Simulation summary

Ga$_{3}$Ni$_{4}$Sc$_{2}$ (space group R-3m, rhombohedral) by r2SCAN → atomic volume 14.2 A^3/atom
sulvanite-type Cu3TaSe4 (space group P-43m) by HSEsol → atomic volume 22.5 A^3/atom
AsCs$_{2}$Te$_{3}$ (space group P2$_{1}$/c, monoclinic) by r2SCAN+rVV10 → atomic volume 42.1 A^3/atom
AlGeO$_{3}$ (space group P-31m, trigonal) by r2SCAN → atomic volume 12.5 A^3/atom
zinc-blende aluminum arsenide by HSE06 → atomic volume 23.0 A^3/atom [measured: volume 22.67 Å³/atom (diffraction)]
AgF$_{6}$LuRb$_{2}$ (space group P2$_{1}$/c, monoclinic) by HSE06 → atomic volume 18.8 A^3/atom
Sr3Nb2O7 (space group I4/mmm) by r2SCAN → atomic volume 14.0 A^3/atom
KGaPH (space group P3m1) by HSE06 → atomic volume 20.2 A^3/atom